- monoclinic NbTe2 [#12], ε = +2.25% along [010], all other strain components zero: r2SCAN meta-GGA calculated VBM–CBM gap 0.00 eV [measured: unstrained NbTe2 (C2/m): band gap 0 eV (a metal, no gap)]
- YPt2B2 [#70]: HISS+SOC calculated VBM–CBM gap 0.00 eV
- CdSiP2 [#122], under biaxial strain of +0.75% in the (001) plane: RS-DDH calculated VBM–CBM gap 1.87 eV [measured: unstrained CdSiP2 (chalcopyrite, I-42d): band gap 2.21 eV]
- Ba2TiNbO6 [#123], sheared by +2.25% between the [100] and [001] axes: GGA-PBEsol calculated VBM–CBM gap 0.00 eV
- SrCaIrPtSn4 [#38], biaxially strained by +1% in the (001) plane, cell otherwise fixed: HSE06 hybrid DFT calculated VBM–CBM gap 0.00 eV
- CsCl-type TiPd, P = 5 GPa: DFT-LDA calculated VBM–CBM gap 0.00 eV
- K2TaNbO6 [Cm], +2% uniaxial strain along [001]: HSE06 hybrid DFT calculated VBM–CBM gap 3.33 eV [measured: unstrained KTa0.5Nb0.5O3 (alloy): band gap 3.6 eV]
- BaMgAg2Nb2O8 [#147]: N12-SX calculated VBM–CBM gap 3.88 eV
- SrZrTeO6 [#149]: r2SCAN meta-GGA calculated VBM–CBM gap 3.41 eV
- PdNiIn4 [#123]: HSE06 hybrid DFT calculated VBM–CBM gap 0.00 eV
- Ag2CdHfSSe3 [#38]: HSE06 hybrid DFT calculated VBM–CBM gap 1.81 eV
- Cu2SiSe4 [#121], under biaxial strain of +2.4% in the (110) plane: HSE06 hybrid DFT calculated VBM–CBM gap 0.00 eV
- LiH2I [#11], biaxially strained by +1.5% in the (001) plane, cell otherwise fixed: TM calculated VBM–CBM gap 4.64 eV
- Ac2O3 [#164], biaxially strained by -3% in the (0001) plane, cell otherwise fixed: OFR2 calculated VBM–CBM gap 3.70 eV
- AlB4N3As2 [#160]: HSE06 hybrid DFT calculated VBM–CBM gap 0.00 eV
- PtCuF4 [#71], [100] axis strained uniaxially by +3%: HSE06 hybrid DFT calculated VBM–CBM gap 0.00 eV